## Mo3Nb7 (space group C2/m), using the Ta3Nb7 cell parameters
HSE results
density of states N(E) averaged over approximately EF ± 0.2 eV: 0.882 states/eV per atom

## Ge3Bi2Te6 (space group R-3m)
vdW-DF3-opt2 results
remark: doubtful: it includes the strain energy of another functional's geometry
enthalpy of formation: -0.2 eV per atom
lab value: formation enthalpy -266.9 kJ/mol (powder, 298 K, EMF of concentration cells)

## LiCd2InTe4 (space group I-42m)
r²SCAN results
cell volume per atom: 34 Å^3/atom

## V5Ge (space group Cmmm), -0.75% (100) biaxial strain
r²SCAN results
longest V bond length in the first coordination shell: 3.123 Å
out-of-plane strain normal to (100): 0.716 %

## SnBi4S7 (space group Cm), -3% [100] uniaxial strain
SevenNet-0 (machine-learned potential) results
cell volume per atom: 27 Å^3/atom

## W2IrPtNi2 (space group P4mm)
GGA-PBEsol results
enthalpy of formation: 0.0 eV per atom

## LaVNO (space group P4/mmm)
PET-OMat-S (machine-learned potential) results
K0: 128 GPa

## Ta2Mn3Al (space group P4/mmm)
GGA-PBEsol results
net spin moment: 0.3 μB per atom